DFT-PBEsol gives zinc replacing aluminum (ZnAl) in Al₂FeIr (Fm-3m, no. 225) (6.25% Zn) a net spin moment of the cell of 3.688 μB and a largest spin moment on one atom of 0.632 μB.
PBE+D3(BJ) gives a sheet of HfSe₄Ta (C2/m, no. 12) (1 layer) a cleavage energy of 0.54 J/m2.
DFT-r2SCAN predicts that GaAl2As3 (P3m1) has a lattice constant a of 4.014 Å and a lattice constant c of 9.817 Å.
DFT-PBEsol gives Na₄SSe (P4/mmm, no. 123) a calculated band gap of 2.16 eV.
DFT-PBE predicts that N₄NbSc₂Ta (P-6m2, no. 187) has a lowest optical phonon at the zone centre (negative if imaginary) of 115.1 cm⁻¹.
PBE+D3(BJ) predicts that a sheet of β-GaSe (P6₃/mmc, no. 194) (3 layers) has an ionization potential of 5.30 eV. Experiment gives GaSe (phase not stated) an ionisation energy of 5.4 eV.
DFT-PBEsol predicts that an O₂Sn(0001) slab (P3₂21, no. 154) (6.3 Å film) has an ionization potential of 7.83 eV. As measured, O2Sn (rutile, P42/mnm) has an ionisation energy of 8.5 eV.
PBE+D3 gives Al₂AsGaInPSb₂ (Cm, no. 8) a hole mass (harmonic mean over directions) of 0.116 m_e.